First-principles data

| Compound | Space group | System | Method | Calculated lowest direct band-gap energy E_dir [eV] | experimental value |
|---|---|---|---|---|---|
| triclinic MnS₂ | P-1 | sheet, 1 monolayer | DFT (LDA) | 0.748 | - |
| diamond-cubic Ge | Fd-3m | (111) slab, H-passivated thin film, t = 6.5 Å | DFT (r2SCAN) | 0.993 | - |
| orthorhombic GaLiNa₂As₂ | Cmce | (110) slab, 13.9 Å slab | PBE0@PBE | 1.988 | - |
| rutile GeO2 | P42/mnm | - | DFT (LDA) | 1.980 | band gap = 4.68 eV (rutile, 10 K, optical absorption) |